First-principles data

Within HSE06, tetragonal NaAlGeO4 (space group No. 82) is found to have a calculated E_gap of 5.97 eV. monoclinic ZrTi2S5Se (space group No. 8) (on the lattice of ZrSn2S5Se) was studied in HSE06, where its calculated E_gap equals 1.23 eV. orthorhombic BaSO4 (space group No. 63) was studied in MN15, where its calculated E_gap equals 8.81 eV. monoclinic Sc2AlGaN4 (space group No. 12) (-1.2% biaxial strain in the (001) plane) was studied in mBEEF, where its calculated E_gap equals 1.66 eV. Within rVV10, hexagonal NbSnS2Se2 (space group No. 187) (at 2 GPa) is found to have a calculated E_gap of 0.00 eV. tetragonal Ru2Cu (space group No. 139) (on the lattice of Ru2Pt) was studied in PBEsol, where its calculated E_gap equals 0.00 eV. WTaN2 (space group P3m1) was studied in PBEsol, where its calculated E_gap equals 0.00 eV. trigonal AlIr2Sn2 (space group No. 164) was studied in HSE06, where its calculated E_gap equals 0.00 eV. chalcopyrite ZnGeSb2 was studied in LAK, where its calculated E_gap equals 0.34 eV. In2GaN3 (space group P-3m1) (+2% biaxial strain in the (0001) plane, other dimensions held) was studied in HSE06@PBE, where its calculated E_gap equals 0.95 eV. Within PBEsol, Ca2SnO4 (space group Pbam) is found to have a calculated E_gap of 2.88 eV. In the lab, Ca2SnO4 (Pbam) shows a band gap of 5.05 eV. Within HSE06, trigonal Mo2SSe2Te (space group No. 156) (on the lattice of Sn2SSe2Te) is found to have a calculated E_gap of 0.00 eV. 2H-WSe2 was studied in N12, where its calculated E_gap equals 1.05 eV. Experimentally, WSe2 (P63/mmc) has a band gap of 1.2 eV (n-type). CdI2-type HfS2 (+1.5% uniaxial strain along [11-20]) was studied in r2SCANh, where its calculated E_gap equals 1.91 eV. As measured, HfS2 (P-3m1) has a band gap of 2.06 eV (an indirect gap, at 20 K, by optical transmittance and thermoreflectance, on a single crystal). Within HSE06, tetragonal WIrCu (space group No. 129) is found to have a calculated E_gap of 0.00 eV. CaAl2O4 (space group P21/m) (-1.6% biaxial strain in the (001) plane) was studied in HLE17, where its calculated E_gap equals 6.10 eV. Within HSE06, wurtzite CdSe (space group No. 186) (-1.5% biaxial strain in the (11-20) plane) is found to have a calculated E_gap of 1.58 eV. When unstrained CdSe (P63mc) is measured, the band gap is 1.74 eV (300 K). Within LDA, Cu2Al2S3Te (space group C2) is found to have a calculated E_gap of 1.35 eV. rhombohedral LaTeF (space group No. 166) was studied in LC-ωPBE, where its calculated E_gap equals 6.16 eV. rhombohedral InGaN2 (space group No. 166) was studied in mBJ, where its calculated E_gap equals 1.94 eV. Experimentally, In0.5Ga0.5N (alloy, wurtzite, P63mc) has a band gap of 1.75 eV (film, 295 K, optical absorption). orthorhombic WNbS2Se2 (space group No. 38) was studied in HSE06+D3(BJ), where its calculated E_gap equals 0.00 eV. Within HSE06, Y2InSe (space group R-3m) is found to have a calculated E_gap of 0.00 eV. Within evGW0@PBEsol, AlSiP (space group P3m1) is found to have a calculated E_gap of 1.63 eV. monoclinic Sr2LuBiO6 (space group No. 12) was studied in r²SCAN, where its calculated E_gap equals 2.40 eV.